Computed values

monoclinic WSb2O6 in P21/c, no. 14 / r2SCAN+rVV10 / D_calc 7.03 g/cm³ / ΔE vs. competing phases 10 meV atom⁻¹ / cohesion energy 5.32 eV per atom [experimental value: WSb2O6 (tungstibite, P21212): density 6.9 g/cm³ (single crystal)]
Sn(BF4)F in P-1 / r2SCAN / D_calc 3.80 g/cm³ / ΔE vs. competing phases -6 meV atom⁻¹ / cohesion energy 4.78 eV per atom
NaTlO2 in R-3m / r2SCAN / D_calc 8.02 g/cm³ / ΔE vs. competing phases -151 meV atom⁻¹ / cohesion energy 3.42 eV per atom
rhombohedral CsSnAsF6 in R3m, no. 160 / r2SCAN / D_calc 3.43 g/cm³ / ΔE vs. competing phases 108 meV atom⁻¹ / cohesion energy 3.83 eV per atom
tetragonal AcBiO2Se in I4mm, no. 107 / r2SCAN / D_calc 8.77 g/cm³ / ΔE vs. competing phases 17 meV atom⁻¹ / cohesion energy 5.00 eV per atom
cubic Nb6AuAl in Pm-3, no. 200 / r2SCAN / D_calc 9.22 g/cm³ / ΔE vs. competing phases 20 meV atom⁻¹ / cohesion energy 5.88 eV per atom / density of states at the Fermi energy 1.35 per eV per atom
cubic ReBe5 in F-43m, no. 216 / r2SCAN / D_calc 7.11 g/cm³ / cohesion energy 4.45 eV per atom / density of states at the Fermi energy 0.345 per eV per atom
rhombohedral Sc2O3 in R-3c, no. 167 / r2SCAN+rVV10 / D_calc 3.95 g/cm³ / ΔE vs. competing phases 35 meV atom⁻¹ / cohesion energy 7.27 eV per atom [experimental value: Sc2O3 (Ia-3): cohesive energy 7.03 eV per atom (with the zero-point motion left in, extrapolated to 0 K, from enthalpies of formation and atomisation); Sc2O3 (cubic, Ia-3): density 3860 kg/m³]
orthorhombic CrP2 in Pnnm, no. 58 / r2SCAN+rVV10 / D_calc 4.21 g/cm³ / cohesion energy 4.05 eV per atom
KAgCd4As2 in R-3m / PBE / D_calc 5.68 g/cm³ / ΔE vs. competing phases 29 meV atom⁻¹ / cohesion energy 1.74 eV per atom / density of states at the Fermi energy 0.12 per eV per atom
Li2Ca3Ge2Te6 in R-3m / r2SCAN+rVV10 / D_calc 4.74 g/cm³ / cohesion energy 3.66 eV per atom
cubic CsNbI6 in F-43m, no. 216 / r2SCAN+rVV10 / D_calc 4.46 g/cm³ / ΔE vs. competing phases 48 meV atom⁻¹ / cohesion energy 2.85 eV per atom
monoclinic Be4IBrF6 in C2, no. 5 / r2SCAN / D_calc 2.87 g/cm³ / ΔE vs. competing phases 39 meV atom⁻¹ / cohesion energy 4.74 eV per atom
monoclinic Li4MoO5 in Cc, no. 9 / r2SCAN / D_calc 3.86 g/cm³ / ΔE vs. competing phases 24 meV atom⁻¹ / cohesion energy 4.89 eV per atom
monoclinic Te3I4Br4 in C2/m, no. 12 / optB86b-vdW / D_calc 4.77 g/cm³ / ΔE vs. competing phases 45 meV atom⁻¹
tetragonal Pd5InP in P4/mmm, no. 123 / PBEsol / D_calc 10.59 g/cm³ / density of states at the Fermi energy 0.15 per eV per atom
cubic perovskite KBiO3 / r2SCAN / D_calc 6.66 g/cm³ / ΔE vs. competing phases 74 meV atom⁻¹ / cohesion energy 3.55 eV per atom / density of states at the Fermi energy 0.40 per eV per atom
rhombohedral Li2Ti3(N3)N4 in R-3m, no. 166 / r2SCAN+D4 / D_calc 3.71 g/cm³ / density of states at the Fermi energy 0.19 per eV per atom
triclinic Al(OH)3 in P-1, no. 2 / r2SCAN+D4 / D_calc 2.54 g/cm³ / ΔE vs. competing phases 19 meV atom⁻¹ [experimental value: density 2.42 g/cm³ (nordstrandite)]
monoclinic IBrCl in C2/m, no. 12 / r2SCAN+rVV10 / D_calc 3.77 g/cm³ / ΔE vs. competing phases 88 meV atom⁻¹ / cohesion energy 1.52 eV per atom
rhombohedral Cs3Ag3As2 in R-3m, no. 166 / r2SCAN+rVV10 / D_calc 5.63 g/cm³ / ΔE vs. competing phases -41 meV atom⁻¹ / cohesion energy 2.69 eV per atom
B33 ZrNi / PBEsol / D_calc 7.71 g/cm³ / density of states at the Fermi energy 0.64 per eV per atom
trigonal Sn2SBr2 in P-3m1, no. 164 / r2SCAN+rVV10 / D_calc 4.80 g/cm³ / ΔE vs. competing phases 84 meV atom⁻¹ / cohesion energy 3.22 eV per atom [experimental value: Sn2SBr2 (hexagonal): density 4.88 g/cm³]
monoclinic Na2SnO2 in P21/c, no. 14 / r2SCAN+rVV10 / D_calc 3.85 g/cm³ / ΔE vs. competing phases 161 meV atom⁻¹ / cohesion energy 3.77 eV per atom